Calculated properties

| Formula | Symmetry | Theory | Remark | Result | experimental value |
|---|---|---|---|---|---|
| orthorhombic As2BaCaZn | Cmc21 | r²SCAN+rVV10 | - | band gap pressure coefficient -41.5 meV/GPa; calculated change in band gap per unit volumetric strain 2.00 eV; calculated slope of the minimum direct gap vs. ln(V/V0) 2.03 eV; K 48.2 GPa | - |
| γ-diindium triselenide | - | r²SCAN+rVV10 | - | band gap pressure coefficient -12.4 meV/GPa; calculated change in band gap per unit volumetric strain 0.34 eV; calculated slope of the minimum direct gap vs. ln(V/V0) 0.34 eV; K 27.7 GPa | bulk modulus 28.2 GPa (powder, synchrotron X-ray diffraction to 3 GPa) |
| monoclinic Se2TeZn3 | Cc | r²SCAN+rVV10 | - | band gap pressure coefficient 70.3 meV/GPa; calculated change in band gap per unit volumetric strain -4.35 eV; calculated slope of the minimum direct gap vs. ln(V/V0) -4.35 eV; K 61.8 GPa | - |
| tetragonal BaO7Pr2Sc2 | P42/mnm | DFT (r2SCAN) | 4f levels left out | band gap pressure coefficient 17.9 meV/GPa; calculated change in band gap per unit volumetric strain -2.60 eV; calculated slope of the minimum direct gap vs. ln(V/V0) -2.09 eV; K 145 GPa | - |
| monoclinic Ge2O5Sr | C2/c | DFT (r2SCAN) | - | band gap pressure coefficient 69.7 meV/GPa; calculated change in band gap per unit volumetric strain -9.51 eV; calculated slope of the minimum direct gap vs. ln(V/V0) -9.16 eV; K 136 GPa | - |
| Zn2MnPd2O8 | C2/m | DFT (r2SCAN) | - | band gap pressure coefficient 15.3 meV/GPa; calculated change in band gap per unit volumetric strain -2.27 eV; calculated slope of the minimum direct gap vs. ln(V/V0) -2.08 eV; normalized volume derivative of the magnetic moment, (V/M)(dM/dV) 0.24; K 148 GPa | - |
| InTiTaO6 | P-31c | DFT (r2SCAN) | - | band gap pressure coefficient 15.0 meV/GPa; calculated change in band gap per unit volumetric strain -2.67 eV; calculated slope of the minimum direct gap vs. ln(V/V0) -3.25 eV; K 178 GPa | - |
| monoclinic digallium tritelluride | P21/c | r²SCAN+rVV10 | - | band gap pressure coefficient -136 meV/GPa; calculated change in band gap per unit volumetric strain 2.44 eV; calculated slope of the minimum direct gap vs. ln(V/V0) 2.02 eV; K 18.0 GPa | - |
| rhombohedral AlBi2FeO6 | R3 | r²SCAN+U | - | band gap pressure coefficient -7.3 meV/GPa; calculated change in band gap per unit volumetric strain 0.85 eV; calculated slope of the minimum direct gap vs. ln(V/V0) 0.49 eV; normalized volume derivative of the magnetic moment, (V/M)(dM/dV) 0.01; K 116 GPa | - |
| Sr12Ti8O27 | P-1 | r²SCAN+U | - | band gap pressure coefficient -27.2 meV/GPa; calculated change in band gap per unit volumetric strain 3.70 eV; K 136 GPa | - |
| CuV2Te2O10 | P-1 | DFT (r2SCAN) | - | band gap pressure coefficient -29.2 meV/GPa; calculated change in band gap per unit volumetric strain 1.71 eV; calculated slope of the minimum direct gap vs. ln(V/V0) 1.62 eV; normalized volume derivative of the magnetic moment, (V/M)(dM/dV) 0.20; K 58.4 GPa | - |
| monoclinic AsMg2O7P | Cm | DFT (r2SCAN) | - | band gap pressure coefficient 69.5 meV/GPa; calculated change in band gap per unit volumetric strain -7.30 eV; calculated slope of the minimum direct gap vs. ln(V/V0) -4.67 eV; K 105 GPa | - |
| rhombohedral CuF6In | R-3 | DFT (r2SCAN) | - | band gap pressure coefficient 26.4 meV/GPa; calculated change in band gap per unit volumetric strain -0.92 eV; calculated slope of the minimum direct gap vs. ln(V/V0) -1.42 eV; normalized volume derivative of the magnetic moment, (V/M)(dM/dV) -0.08; K 34.8 GPa | - |
| tetragonal tin(IV) selenide | I-42d | r²SCAN+rVV10 | - | band gap pressure coefficient -131 meV/GPa; calculated change in band gap per unit volumetric strain 2.18 eV; calculated slope of the minimum direct gap vs. ln(V/V0) 2.18 eV; K 16.6 GPa | - |
| monoclinic Cr2O7Si2 | C2/m | r²SCAN+U | - | band gap pressure coefficient 13.7 meV/GPa; calculated change in band gap per unit volumetric strain -2.64 eV; calculated slope of the minimum direct gap vs. ln(V/V0) -2.77 eV; normalized volume derivative of the magnetic moment, (V/M)(dM/dV) 0.21; K 192 GPa | - |
| monoclinic C6H9ClN2O6S | P21 | r²SCAN+rVV10 | - | band gap pressure coefficient -114 meV/GPa; calculated change in band gap per unit volumetric strain 2.44 eV; calculated slope of the minimum direct gap vs. ln(V/V0) 1.28 eV; K 21.4 GPa | - |
| rhombohedral Mg3O6Se | R-3 | DFT (r2SCAN) | - | band gap pressure coefficient 54.8 meV/GPa; calculated change in band gap per unit volumetric strain -8.06 eV; calculated slope of the minimum direct gap vs. ln(V/V0) -8.66 eV; K 147 GPa | - |
| trigonal slaked lime | P-3m1 | r²SCAN+rVV10 | - | band gap pressure coefficient 106 meV/GPa; calculated change in band gap per unit volumetric strain -4.19 eV; calculated slope of the minimum direct gap vs. ln(V/V0) -4.19 eV; K 39.6 GPa | bulk modulus 33 GPa |
| monoclinic C3H9AlCl2OSi | P21/c | r²SCAN+rVV10 | - | band gap pressure coefficient 68.2 meV/GPa; calculated change in band gap per unit volumetric strain -0.50 eV; calculated slope of the minimum direct gap vs. ln(V/V0) -0.50 eV; K 7.3 GPa | - |
| C22H34N2Ni2O20 | P-1 | r²SCAN+rVV10 | - | band gap pressure coefficient -122 meV/GPa; calculated change in band gap per unit volumetric strain 2.73 eV; calculated slope of the minimum direct gap vs. ln(V/V0) 3.01 eV; normalized volume derivative of the magnetic moment, (V/M)(dM/dV) -0.01; K 22.4 GPa | - |
| trigonal AgF6SnTl | P312 | DFT (r2SCAN) | - | band gap pressure coefficient 29.2 meV/GPa; calculated change in band gap per unit volumetric strain -0.55 eV; calculated slope of the minimum direct gap vs. ln(V/V0) -0.80 eV; K 18.8 GPa | - |
| orthorhombic BaS4Sm2 | Pnma | r²SCAN+rVV10 | 4f levels left out | band gap pressure coefficient -58.9 meV/GPa; calculated change in band gap per unit volumetric strain 3.03 eV; calculated slope of the minimum direct gap vs. ln(V/V0) 3.03 eV; K 51.5 GPa | - |
| monoclinic cerium niobate | - | r²SCAN+U | - | band gap pressure coefficient -78.6 meV/GPa; calculated change in band gap per unit volumetric strain 8.49 eV; calculated slope of the minimum direct gap vs. ln(V/V0) 8.63 eV; normalized volume derivative of the magnetic moment, (V/M)(dM/dV) 0.02; K 108 GPa | - |
| monoclinic FO3SbSe | P21/m | r²SCAN+rVV10 | - | band gap pressure coefficient -70.1 meV/GPa; calculated change in band gap per unit volumetric strain 1.55 eV; calculated slope of the minimum direct gap vs. ln(V/V0) 0.27 eV; K 22.1 GPa | - |
| triclinic HKO10P3Sm | P-1 | DFT (r2SCAN) | 4f levels left out | band gap pressure coefficient 88.0 meV/GPa; calculated change in band gap per unit volumetric strain -3.35 eV; calculated slope of the minimum direct gap vs. ln(V/V0) -3.91 eV; K 38.1 GPa | - |
| monoclinic LaS6Sb3 | P21/m | r²SCAN+rVV10 | - | band gap pressure coefficient -93.0 meV/GPa; calculated change in band gap per unit volumetric strain 2.81 eV; calculated slope of the minimum direct gap vs. ln(V/V0) 2.04 eV; K 30.3 GPa | - |
| orthorhombic CuO4Y2 | Cmce | DFT (r2SCAN) | - | band gap pressure coefficient -15.6 meV/GPa; calculated change in band gap per unit volumetric strain 2.21 eV; calculated slope of the minimum direct gap vs. ln(V/V0) -1.61 eV; normalized volume derivative of the magnetic moment, (V/M)(dM/dV) 0.48; K 142 GPa | - |
| zinc-blende GaSb | F-43m | r²SCAN+rVV10 | - | band gap pressure coefficient 136 meV/GPa; calculated change in band gap per unit volumetric strain -7.63 eV; calculated slope of the minimum direct gap vs. ln(V/V0) -7.63 eV; K 56.0 GPa | pressure slope of the gap 150 meV/GPa (direct, conduction minimum at Gamma), bulk modulus 57 GPa |
| tetragonal CaF6NiZn | P42nm | r²SCAN+U | - | band gap pressure coefficient 8.2 meV/GPa; calculated change in band gap per unit volumetric strain -0.83 eV; calculated slope of the minimum direct gap vs. ln(V/V0) -0.62 eV; normalized volume derivative of the magnetic moment, (V/M)(dM/dV) -0.01; K 101 GPa | - |
| tetragonal Cu2F11Sr | I4/mcm | DFT (r2SCAN) | - | band gap pressure coefficient -3.5 meV/GPa; calculated change in band gap per unit volumetric strain 0.10 eV; calculated slope of the minimum direct gap vs. ln(V/V0) 0.08 eV; normalized volume derivative of the magnetic moment, (V/M)(dM/dV) -1.14; K 27.5 GPa | - |
| orthorhombic BaGa2Se2Te2 | Cccm | r²SCAN+rVV10 | - | band gap pressure coefficient -46.9 meV/GPa; calculated change in band gap per unit volumetric strain 1.32 eV; calculated slope of the minimum direct gap vs. ln(V/V0) 0.92 eV; K 28.1 GPa | - |
| demicheleite-(I) (BiSI) | Pnma | r²SCAN+rVV10 | - | band gap pressure coefficient -49.9 meV/GPa; calculated change in band gap per unit volumetric strain 1.03 eV; calculated slope of the minimum direct gap vs. ln(V/V0) 1.03 eV; K 20.7 GPa | - |